Computed values

1. Ti2FeIr2PdZnGa [I2_12_12_1], +2.4% uniaxial deformation along [100]: vdW-DF2 DOS within ~0.4 eV of E_F 0.472 states/eV per atom, near-E_F spin polarization 6.07 %, maximum atom-resolved spin moment 0.123 Bohr magnetons
2. tetrataenite (NiFe): LAK (remark: not the ground state; doubtful: it relaxed to a cell whose proportions differ from the given one's by over 8%) DOS within ~0.4 eV of E_F 0.888 states/eV per atom, maximum atom-resolved spin moment 3.321 Bohr magnetons [experimental value: NiFe (alloy, Fm-3m): ordered moment = 2.6 μB (for Fe, neutron diffuse scattering)]